Calculated properties

compound  symmetry  system  theory  remark  result  experiment
rhombohedral SnGe₂Si₃N₈  R3̄m, rhombohedral  -  r2SCAN  -  cell parameter a 5.706 Å; length of lattice vector c 14.29 Å; density ρ 5.693 g/cm3; mean NN distance 1.903 Å  -
cubic ZnCuTiMg  F4̄3m, cubic  -  r2SCAN  -  cell parameter a 6.222 Å; density ρ 5.545 g/cm3; mean NN distance 2.694 Å; minimum distance from Mg to its nearest neighbors 2.694 Å; longest center-to-vertex distance in the Mg coordination polyhedron 2.694 Å  -
tetragonal ZnAgPt₂  P4/mmm, tetragonal  6 GPa  r2SCAN  doubtful: two programs disagree under PBEsol  cell parameter a 2.811 Å; length of lattice vector c 7.442 Å  -
rhombohedral RhLiNa₂Cl₆  R3, rhombohedral  uniaxially strained by -0.8% along [0001]  r2SCAN  -  cell parameter a 6.446 Å; length of lattice vector c 19.59 Å; density ρ 2.604 g/cm3; mean NN distance 2.456 Å; minimum distance from Cl to its nearest neighbors 2.365 Å; longest center-to-vertex distance in the Cl coordination polyhedron 2.813 Å  -
ScPdNi4  F-43m  -  r2SCAN  -  cell parameter a 6.706 Å; density ρ 8.505 g/cm3; mean NN distance 2.501 Å; average bond length from Ni to its 6 closest atoms 2.371 Å  -
rhombohedral Mn  R3̄m, rhombohedral  -1% (0001) biaxial strain  r2SCAN  -  cell parameter a 2.433 Å; length of lattice vector c 18.04 Å; density ρ 8.879 g/cm3; mean NN distance 2.433 Å; minimum distance from Mn to its nearest neighbors 2.433 Å; longest center-to-vertex distance in the Mn coordination polyhedron 2.451 Å  unstrained Mn (I-43m): density 7.39 g/cm³ (298 K)
CuPt-ordered InAlP2  R3m  +1% uniaxial strain along [0001]  r2SCAN  -  cell parameter a 4.009 Å; length of lattice vector c 19.92 Å; density ρ 3.660 g/cm3; mean NN distance 2.417 Å; minimum distance from In to its nearest neighbors 2.510 Å; longest center-to-vertex distance in the In coordination polyhedron 2.571 Å  -
monoclinic C₂H₆Zn  P2₁/c, monoclinic  2 GPa  HSE06+D3  -  cell parameter a 3.725 Å; length of lattice vector c 7.067 Å; density ρ 2.082 g/cm3; mean NN distance 1.185 Å; minimum distance from Zn to its nearest neighbors 1.932 Å; longest center-to-vertex distance in the Zn coordination polyhedron 1.932 Å  C2H6Zn (P21/c): a = 7.457 Å (single crystal, 150 K, single-crystal X-ray diffraction, on the paper's own axes)
rhombohedral GaIn₄P₂Sb₃  R3m, rhombohedral  -  r2SCAN  -  cell parameter a 4.391 Å; length of lattice vector c 53.95 Å; density ρ 5.287 g/cm3; mean NN distance 2.639 Å; minimum distance from P to its nearest neighbors 2.555 Å; longest center-to-vertex distance in the P coordination polyhedron 2.645 Å  -
orthorhombic FeRuHfSi  Imm2, orthorhombic  -  HSE06  -  cell parameter a 6.016 Å; density ρ 11.09 g/cm3; mean NN distance 2.605 Å; average bond length from Hf to its 8 closest atoms 2.605 Å  -
monoclinic Ga₄TeSe₂S  Pm, monoclinic  -  r²SCAN+D3(BJ)  -  cell parameter a 6.542 Å; lattice constant b 3.799 Å; length of lattice vector c 8.510 Å; density ρ 4.847 g/cm3; mean NN distance 2.428 Å; lattice angle β of the conventional cell 104.9 degrees  -
tetragonal Ru₂SrGeAs  I4mm, tetragonal  +3% (001) biaxial strain  r2SCAN  -  cell parameter a 4.380 Å; length of lattice vector c 10.35 Å; density ρ 7.315 g/cm3; mean NN distance 2.637 Å; minimum distance from As to its nearest neighbors 2.449 Å; longest center-to-vertex distance in the As coordination polyhedron 2.449 Å  -